crystal & space group & case & observed & method & result \\
\hline
K$_2$TiO$_3$ (potassium metatitanate) & Cmcm, orthorhombic & - & formation enthalpy = -1610 kJ/mol & HSE06 & formation energy from the elements -2.50 eV/atom \\
Li$_2$FeAlO$_4$ & P2/m, monoclinic & - & - & PET-OMat, Reuss's bound at 300 K (on a structure that the potential relaxed and DFT didn't) & Reuss-averaged bulk modulus B$_R$ at 300 K (ML potential) 119 GPa \\
MgIn$_2$Se$_4$ (magnesium indium selenide) & P2$_1$/m, monoclinic & - & - & r2SCAN & volume per atom 28.2 Å³/atom \\
ClO4TaTh & C2/m & - & - & HSE06 & computed E$_g$^dir 5.66 eV \\
NbCrB$_4$ & Cmmm, orthorhombic & - & - & r2SCAN & shear modulus G 198 GPa; Young's modulus of elasticity 478 GPa \\
Nb3Hg & Pm-3n & - & - & r2SCAN & maximum on-site magnetic moment 0.13 μ_B; magnetisation μ$_{0M}$ 0.10 T; magnitude of the spin polarisation P at the Fermi energy 24 %; ferromagnetic stabilization energy relative to the lowest competing magnetic order 1 meV per magnetic atom \\
LaPmO$_3$ & Cm, monoclinic & - & - & r2SCAN & formation energy from the elements -3.69 eV/atom \\
FeThI4Br2 & C2/m & - & - & r²SCAN+U & crystallographic density D$_x$ 4.16 g cm⁻³; ΔE vs. competing phases 56 meV/atom \\
Ir$_2$RuSi & Pnma, orthorhombic & - & - & r2SCAN & crystallographic density D$_x$ 15.70 g cm⁻³; ΔE vs. competing phases 145 meV/atom; atomisation energy per atom 6.60 eV/atom; electronic DOS g(E$_F$) 0.70 per eV per atom \\
SrLaAgH$_6$ & I4mm, tetragonal & - & - & r²SCANh & computed E$_g$^dir 2.05 eV; crystallographic density D$_x$ 5.22 g cm⁻³; ΔE vs. competing phases 73 meV/atom \\
BeAl$_2$TiO$_6$ & P-1, triclinic & - & - & HSE06 & computed E$_g$^dir 4.69 eV \\
Na$_2$LuBiS$_4$ & P2/m, monoclinic & - & - & HSE06 & computed band gap 2.78 eV \\
K$_4$LiAlO$_4$ & I222, orthorhombic & - & - & r2SCAN & crystallographic density D$_x$ 2.69 g cm⁻³; atomisation energy per atom 3.99 eV/atom \\
FeNi$_3$B$_2$ & Fmm2, orthorhombic & - & - & r2SCAN & crystallographic density D$_x$ 8.04 g cm⁻³; ΔE vs. competing phases 49 meV/atom; atomisation energy per atom 5.40 eV/atom; electronic DOS g(E$_F$) 0.60 per eV per atom \\
Ca$_3$U$_2$O$_9$ & C2/c, monoclinic & - & - & r²SCAN+rVV10 & formation energy from the elements -3.37 eV/atom \\
double perovskite Cs$_2$BiCuCl$_6$ & Fm-3m, cubic & gap: HSE06, wavelength: 589, thickness: 500 & - & an independent-particle absorption spectrum (r²SCAN+rVV10, shifted to HSE06's gap) & computed absorption onset offset E$_{onset}$ − E$_g$ 1.10 eV; polarization anisotropy of the absorption onset 0.00 eV; optical absorption coefficient α at 589 nm 0.00 per μm; theoretical maximum solar cell efficiency for a film 500 nm thick 1.7 %; refractive index at 589 nm 2.28; birefringence at 589 nm 0.000 \\
TlYb$_2$F$_6$ & I-42m, tetragonal & - & - & r2SCAN & magnetic moment per atom 0.11 μ_B/atom \\
K2AgTaS4 & Fddd & - & volume = 27.69 Å³/atom (diffraction) & HSEsol & volume per atom 27.4 Å³/atom \\
Cs$_7$Pb$_2$Bi$_3$Sb$_6$ & R3m, rhombohedral & - & - & r²SCAN+rVV10 & crystallographic density D$_x$ 6.25 g cm⁻³; atomisation energy per atom 2.45 eV/atom; electronic DOS g(E$_F$) 0.282 per eV per atom \\
perovskite GdCoO$_3$ & - & - & - & r2SCAN & computed E$_g$^dir 1.02 eV \\
Ta2NS2 & P-3m1 & - & - & r²SCAN+rVV10 & magnetic moment per atom 0.00 μ_B/atom \\
B6CeFe2 & Immm & - & - & r2SCAN & shear modulus G 183 GPa; Young's modulus of elasticity 430 GPa \\
LiBC (lithium borocarbide) & P6$_3$/mmc, hexagonal & - & - & r²SCAN+rVV10 & crystallographic density D$_x$ 2.18 g cm⁻³; ΔE vs. competing phases -91 meV/atom; atomisation energy per atom 5.66 eV/atom \\
Ag$_5$Cl$_7$ & P-1, triclinic & - & - & HSE06 & volume per atom 25.5 Å³/atom \\